Calculated properties

According to DFT (r2SCAN), GeMn (P63/mmc) has a maximum local moment m_max of 3.32 μB, a magnetic polarization J of 1.10 T and an abs(P(EF)) of 25 %. When GeMn (B20, P213) is measured, the ordered moment is 1.81 μB (for Mn, neutron powder diffraction) and the saturation moment per atom is 0.95 μB (in a saturating field, 5 K, approximate; field-induced technical saturation above about 13 T, helimagnet, magnetization curves).
At the DFT (r2SCAN) level, Fe4CoPd6Pt7 (Pmm2) shows a shear modulus of elasticity of 78 GPa and a modulus of elasticity of 210 GPa.
According to DFT (r2SCAN), AlB8Zr3 (P6/mmm) has a calculated density of 5.43 g cm⁻³, an energy relative to the most stable decomposition products of 58 meV/atom, a cohesive energy Ec of 6.60 eV per atom and a density of states at the Fermi energy of 0.14 per eV per atom.
According to DFT (r2SCAN), MoNi4P (Pmma) has an atomic volume of 11.4 Å³ per atom.
According to DFT (r2SCAN), N2PtS2Sr3 (P-4m2) has an atomic volume of 21.0 Å³ per atom.
At the hybrid DFT (HSE06) level, AsRaRb (F-43m) shows a theoretical bandgap of 0.95 eV.
At the r2SCAN+U level, Fe4In5MnO15 (Cmcm) shows a calculated density of 6.15 g cm⁻³ and an energy relative to the most stable decomposition products of 7 meV/atom.
At the DFT (r2SCAN) level, CIn8 (P-3m1) shows an atomic volume of 26.2 Å³ per atom.